DFT results

At the r²SCAN+rVV10 level, BP [#194] shows a volume per atom of 16.2 Å³/atom. When BP (F-43m) is measured, the volume is 11.68 Å³/atom (diffraction).
According to DFT-PBEsol, AlScLa2O6 [#148] (uniaxial strain ∥ [1-100]: +0.5%) has a volume per atom of 11.9 Å³/atom.
At the MACE-MPA-0 (machine-learned potential) level, Ga2Pt3La [#191] shows a volume per atom of 18.6 Å³/atom.
At the DFT (r2SCAN) level, Fe2BiLaO6 [#146] (+0.8% (0001) biaxial strain) shows a volume per atom of 12.5 Å³/atom.
At the EAM (force field) level, NiAgCo [#156] shows a volume per atom of 13.4 Å³/atom.
According to DFT-PBEsol, α-Sc has a volume per atom of 23.6 Å³/atom. Measurements on it find a volume of 25.00 Å³/atom (diffraction).
According to DFT (r2SCAN), TiHf5N6 [#10] has a volume per atom of 11.2 Å³/atom.
At the GFN1-xTB (tight binding) level, NbMoS4 [#187] (+1.2% (0001) biaxial strain) shows a volume per atom of 17.4 Å³/atom.
According to PBE+D3(BJ)-ATM, rutile (TiO2) has a volume per atom of 10.5 Å³/atom. Measurements on it find a volume of 10.38 Å³/atom (diffraction).
According to MACE-MPA-0 (machine-learned potential), Co10B4CTe [#97] (-3% (001) biaxial strain) has a volume per atom of 9.0 Å³/atom.
At the DFT-PBEsol level, BiInAg [#44] (uniaxial strain ∥ [010]: +1%) shows a volume per atom of 24.0 Å³/atom.
At the DFT-PBE level, Zn3Cu3P4 [#215] shows a volume per atom of 16.9 Å³/atom.
According to EAM (force field), CuTi [#187] (under 10 GPa pressure) (remark: doubtful: it relaxed to a cell whose proportions differ from the given one's by over 8%) has a volume per atom of 13.8 Å³/atom. Measurements on CuTi (P4/mmm) at ambient pressure find a volume of 14.08 Å³/atom (diffraction).
At the PET-OMAD-S (machine-learned potential) level, AgMg [#221] shows a volume per atom of 17.7 Å³/atom. In the lab, it shows a volume of 18.00 Å³/atom (diffraction).
According to PET-OMat-S (machine-learned potential), perovskite CoKF3 [#221] (remark: not the ground state) has a volume per atom of 14.0 Å³/atom. Measurements on it find a volume of 13.49 Å³/atom (diffraction).
According to SevenNet-0 (machine-learned potential), Mn9PtFe2 [#123] has a volume per atom of 11.3 Å³/atom.
At the revPBE level, HfSiO4 [#65] (uniaxial strain ∥ [001]: +1.5%) shows a volume per atom of 10.6 Å³/atom. When unstrained HfSiO4 (I41/amd) is measured, the volume is 10.73 Å³/atom (diffraction).
According to DFT-PBE, Ba2ScNbO6 [Amm2] has a volume per atom of 14.6 Å³/atom.
According to SevenNet-0 (machine-learned potential), PbC2SiO8 [P3m1] has a volume per atom of 18.2 Å³/atom.
At the DFT (r2SCAN) level, fcc Ca [Fm-3m] shows a volume per atom of 43.2 Å³/atom. In experiments on it, the volume is 43.93 Å³/atom (298 K, diffraction).
At the SevenNet-0 (machine-learned potential) level, ordered In0.5Ga1.5O3 [#8] (uniaxial strain ∥ [010]: +1.5%) shows a volume per atom of 12.0 Å³/atom.
According to CHGNet 0.3.0 (machine-learned potential), orthorhombic ZnSiN2 [#33] (uniaxial strain ∥ [010]: -1%) has a volume per atom of 10.5 Å³/atom.
According to DFT-PBEsol, rock-salt SrSe [Fm-3m] has a volume per atom of 29.7 Å³/atom. In experiments on it, the volume is 30.23 Å³/atom (diffraction).
At the PET-MAD-S 1.6 (machine-learned potential) level, Nb2CN [C2/m] shows a volume per atom of 11.2 Å³/atom.
According to PBE+D3, AlBNSb [#187] has a volume per atom of 17.2 Å³/atom.
At the DFT-PBE level, Ni2PdCo3Fe2 [#25] shows a volume per atom of 11.7 Å³/atom.
According to MACE-MPA-0 (machine-learned potential), MgGeO3 [#12] (+2% (001) biaxial strain) has a volume per atom of 11.7 Å³/atom. As measured, unstrained MgGeO3 (C2/c) has a volume of 10.88 Å³/atom (293 K, diffraction).
According to DFT-PBEsol, Na3SbTe4 [#221] has a volume per atom of 29.6 Å³/atom.
According to DFT (r2SCAN), tetragonal WSi2 [#139] has a volume per atom of 13.4 Å³/atom. As measured, it has a volume of 13.48 Å³/atom (diffraction).
According to PW91, NiRu [#166] (+0.8% (0001) biaxial strain) has a volume per atom of 12.7 Å³/atom.
At the r²SCAN+rVV10 level, ordered Sn0.5Ge0.5 [#216] shows a volume per atom of 28.5 Å³/atom.
At the PET-MAD-S 1.6 (machine-learned potential) level, InP3 [#166] (under 2 GPa pressure) shows a volume per atom of 19.7 Å³/atom. Measurements on InP3 (R-3m) at ambient pressure find a volume of 19.79 Å³/atom (diffraction).